## monoclinic Ba2O6SmZr (C2/m)
HSE06 results
calculated band gap: 1.59 eV

## tetragonal O6ScTaZr (P42nm), biaxially strained by +1.2% in the (001) plane
HSE06 results
calculated band gap: 4.90 eV

## Ba2AgCuS4 (P4/mmm)
optB86b-vdW results
calculated band gap: 0.00 eV

## monoclinic SSeSi (P21)
DSH results
calculated band gap: 4.55 eV

## rhombohedral C2HfNb (R-3m), (11-20) in-plane biaxial strain of +3%, no out-of-plane cell relaxation
MGGAC results
calculated band gap: 0.00 eV

## rhombohedral InS2Sc (R3m), biaxially strained by -3.6% in the (0001) plane
r2SCAN results
calculated band gap: 0.35 eV

## orthorhombic AsNbS (Immm), -1.5% axial strain in the [001] direction
HSE06 results
calculated band gap: 0.00 eV

## monoclinic AuBa2In3 (Cm), 8 GPa
optB88-vdW results
calculated band gap: 0.00 eV

## TiPtSi (F-43m)
TASK results
calculated band gap: 1.24 eV

## Mg2ScPd2 (C2/m)
r2SCAN results
calculated band gap: 0.00 eV

## tetragonal Co2Ga3Ni (P4/mmm)
HSE06 results
calculated band gap: 0.00 eV

## rhombohedral Bi2GeTe4 (R-3m), at the lattice parameters of SnBi2Te4
LDA results
calculated band gap: 0.64 eV
lab value: unstrained Bi2GeTe4 (R-3m): band gap 0.2 eV

## t-zirconia
HSE06 results
calculated band gap: 5.71 eV
lab value: band gap 5.8 eV (tetragonal)

## rhombohedral As4Ir4SSe3 (R3)
HSE06 results
calculated band gap: 2.16 eV

## Cs2TaOBr3Cl2 (Fmm2)
HSE06 results
calculated band gap: 3.17 eV

## rhombohedral Ca2LaNbO6 (R3), 16 GPa
mBEEF results
calculated band gap: 4.35 eV

## hexagonal PbSSeZn (P-6m2)
B1WC results
calculated band gap: 0.78 eV

## trigonal Ga2InN6Sc3 (P3m1), at the lattice parameters of Sc3InAl2N6
GW (G₀W₀@HSE06) results
calculated band gap: 1.70 eV

## orthorhombic LiNO2 (Amm2)
HSE06 results
remark: doubtful: it relaxed to a cell whose proportions differ from the given one's by over 8%
calculated band gap: 3.04 eV

## rhombohedral Ag2As3CuSr3 (R32), biaxially strained by -3% in the (10-10) plane
HSE12s results
calculated band gap: 0.00 eV

## hexagonal AgAlZr (P-6m2), +1.5% axial strain in the [0001] direction
SOGGA results
calculated band gap: 0.00 eV

## monoclinic Ag2LiNaS4Sr2 (Cm)
HSE06 results
calculated band gap: 2.59 eV

## cubic FeGeOsRh (F-43m)
HSE06 results
calculated band gap: 0.00 eV

## Sn3Pb3S2Se4 (C2)
r2SCAN results
remark: doubtful: so small a gap may close between the k-points
calculated band gap: 0.10 eV